cubic Cs2NaFeF6 (Fm-3m): theory against experiment

Lattice constant a
- expt.: 8.739 Å (cubic elpasolite, high-pressure form)
- calculated, PBE: 8.873 Å

Volume
- expt.: 16.68 Å³/atom (diffraction)
- calculated, PBE: 17.47 Å³/atom
- calculated, MACE-MPA-0 (machine-learned potential): 18 Å³/atom
- calculated, BLYP: 17.59 Å³/atom
- calculated, PBEsol: 16.26 Å³/atom